ZrPtNi2Si4 (space group Pm) | MACE-MPA-0 (machine-learned potential) | formation energy -0.50 eV/atom
silicon disulfide (space group C2) | r²SCAN | formation energy -0.59 eV/atom [experimental value: SiS2 (Ibam): formation enthalpy = -250.6 kJ/mol (298 K)]
BiSb3S2Te4 (space group R3m) | PBE+D3(BJ) | formation energy -0.19 eV/atom
InGaNSb (space group Pmm2) | PBEsol | formation energy 0.07 eV/atom
In3GaAs2Bi2 (space group P-4m2) | LDA (remark: doubtful: it includes the strain energy of another functional's geometry) | formation energy -0.03 eV/atom
Mg2TiGeS6 (space group R3) | PBE | formation energy -0.94 eV/atom
Hf5TiN6 (space group C2/m) | LAK (remark: doubtful: it includes the strain energy of another functional's geometry) | formation energy -1.80 eV/atom
Y2GeSiO7 (space group Cm) | MACE-MPA-0+D3(BJ) (machine-learned potential) | formation energy -3.14 eV/atom
TiCo (space group P-6m2) | LDA | formation energy -0.06 eV/atom [experimental value: TiCo (Pm-3m): formation enthalpy = -82.6 kJ/mol (298 K, direct synthesis calorimetry)]
B7N6As (space group I-4m2) | SevenNet-l3i5 (machine-learned potential) (remark: doubtful: it relaxed to a cell whose proportions differ from the given one's by over 8%) | formation energy -0.89 eV/atom
La3AlO6 (space group R32) | SCAN (remark: doubtful: it includes the strain energy of another functional's geometry) | formation energy -3.60 eV/atom
La8S (space group P-62m) | PBEsol | formation energy -0.39 eV/atom
Pb3HfTi2O9 (space group Pmm2) | LDA | formation energy -2.76 eV/atom
low cristobalite (silicon dioxide) | SevenNet-l3i5 (machine-learned potential) | formation energy -2.80 eV/atom [experimental value: formation enthalpy = -909.5 kJ/mol (α-cristobalite, 298 K)]
B2NP (space group R3m) | PET-MAD-S 1.6 (machine-learned potential) | formation energy -0.33 eV/atom
SnPb2Se2Te (space group P-3m1) | SevenNet-l3i5 (machine-learned potential) | formation energy -0.47 eV/atom